[PBE0@PBE] NaCl-type calcium selenide, at 6 GPa: calculated band gap = 3.5 eV [expt.: CaSe (Fm-3m) at ambient pressure: band gap 3.85 eV]
[WC] wurtzite zinc sulphide: calculated band gap = 2.1 eV [expt.: band gap 3.91 eV (2H, 2 K, gap at Gamma)]
[HSE06@PBE] SiSn (P6̄m2, No. 187): calculated band gap = 0.6 eV
[GW (G0W0@PBE)] magnesia, (111) plane strained biaxially by -3.6%: calculated band gap = 7.7 eV [expt.: unstrained MgO (rock salt, Fm-3m): band gap 7.83 eV]
[HSE06@PBE] BeS₂Zn (R3m, No. 160), +0.5% [0001] uniaxial strain: calculated band gap = 3.9 eV
[WC] indium(I) iodide (P6₃/mmc, No. 194): calculated band gap = 0.4 eV
[revPBE] antifluorite lithium sulphide: calculated band gap = 3.5 eV
[DFT-HSE06] HAlO2 (Pmn21), +1.5% biaxial strain in the (001) plane: calculated band gap = 7.6 eV
[DFT-HSE06] rock salt potassium fluoride: calculated band gap = 8.4 eV [expt.: band gap 10.7 eV (rocksalt)]
[HSE06+D3(BJ)] indium(III) nitride: calculated band gap = 0.7 eV [expt.: band gap 0.7 eV (approximate)]
[DFT-PBEsol] AlGa₂P₃ (I4̄m2, No. 119), at the lattice parameters of In₂AlP₃: calculated band gap = 1.0 eV
[rSCAN] wurtzite boron phosphide (P6₃mc, No. 186), (112̄0) plane strained biaxially by -1.2%: calculated band gap = 1.1 eV [expt.: unstrained BP (F-43m): band gap 2.0 eV (298 K)]
[GW (G0W0@PBE)] Al₂AsGaP₂ (I4̄m2, No. 119): calculated band gap = 2.1 eV
[GLLB-SC] KNO3 (R3m): calculated band gap = 5.6 eV
[GW (G0W0@PBE)] zinc blende cadmium sulphide: calculated band gap = 1.9 eV [expt.: band gap 2.42 eV (sphalerite, 298 K)]
[mBJ] rock-salt BaTe (Fm-3m): calculated band gap = 2.2 eV
[DFT-PBE] diamond cubic Si (Fd-3m): calculated band gap = 0.6 eV [expt.: band gap 1.11 eV (cubic)]
[DFT-PBE] Al2AsSb (P-4m2), +2% biaxial strain in the (001) plane: calculated band gap = 0.7 eV
[GW (G0W0@PBE)] B₂C₂Mg (P3̄m1, No. 164): calculated band gap = 2.9 eV
[PW91] AlCu₂Ru (Fm3̄m, No. 225): calculated band gap = 0.0 eV
[HSE06@PBE] NaInSe2 (R-3m), +1.2% biaxial strain in the (0001) plane: calculated band gap = 1.8 eV
[RPBE] antifluorite sodium selenide: calculated band gap = 2.1 eV
[HSE06@PBE] vacancy-ordered double perovskite cesium hexachlorogermanate (Fm3̄m, No. 225), at the lattice parameters of Cs₂SnCl₆: calculated band gap = 3.6 eV
[DFT-PBE] Al₂Ge₂La (P3̄m1, No. 164): calculated band gap = 0.0 eV [expt.: band gap 0 eV (a metal, no gap)]